Task: estimate the PET-OMAD-S (machine-learned potential) result for ZnAl (#166) ((0001) biaxial strain, ε = +3%).
Answer: lowest Γ-point phonon frequency excluding acoustic modes (imaginary reported as negative) 149.1 cm^-1

Task: estimate the PBE+D3 result for NaAgClBr (#160) (+3% biaxial strain in (0001), no Poisson relaxation).
Answer: ΔE vs. the undeformed cell 8.069 meV atom⁻¹ and mean in-plane stress (negative in compression) 1.681 GPa

Task: estimate the r²SCAN result for SnS (#225) (at the lattice parameters of PbS).
Answer: polycrystalline longitudinal sound velocity 4.126 km/s, polycrystalline transverse sound velocity 2.480 km/s and elastic-constant Debye temperature T_D 273.3 K
When unstrained SnS (Pnma) is measured, the longitudinal speed of sound is 3715 m/s (ultrasonic pulse echo) and the transverse speed of sound is 1701 m/s (ultrasonic pulse echo). When unstrained SnS (phase not stated) is measured, the Debye temperature is 270 K (80 K).

Q: What does AM05 give for CoCu (#129)?
A: The DOS within ~0.2 eV of E_F is 0.952 states/eV per atom, the Fermi velocity averaged over the Fermi surface is 3.105 10⁵ m/s, the spin polarization ratio near the Fermi energy is -60.69 % and the largest local spin magnetic moment μ_spin is 1.540 μB.

Q: What does r²SCAN give for HfNbAlC (#164) (+1.5% uniaxial strain parallel to [0001])?
A: The volume is 15.6 Å^3/atom.

Q: What does LDA give for HfMoCP (#156)?
A: The calculated energy band gap is 0.00 eV.

Task: estimate the AM05 result for HfGeSi2O8 (#44).
Answer: average electron effective mass 0.38 m₀

Task: estimate the PBEsol result for GeZr2NbO8 (#115).
Answer: formation enthalpy -2.73 eV per atom

Task: estimate the SevenNet-0 (machine-learned potential) result for WMoO6 (#4) ((001) biaxial strain, ε = -1%).
Answer: ΔE vs. the undeformed cell 0.999 meV atom⁻¹ and mean in-plane stress (negative in compression) -1.044 GPa

Task: estimate the PBEsol result for Y2ScGaN4 (P2/m).
Answer: bulk elastic modulus 178 GPa

Q: What does PBEsol give for cubic perovskite KZnF3 (+1% uniaxial strain parallel to [001])?
A: The total (electronic + ionic) dielectric constant is 9.8.
Experimentally, unstrained KZnF3 (Pm-3m) has a static permittivity of 8.6 (single crystal, infrared reflectivity at room temperature).

Q: What does HSE06@PBE give for WMo2S6 (#8) (-0.75% uniaxial strain parallel to [010])?
A: The calculated smallest direct gap is 2.031 eV.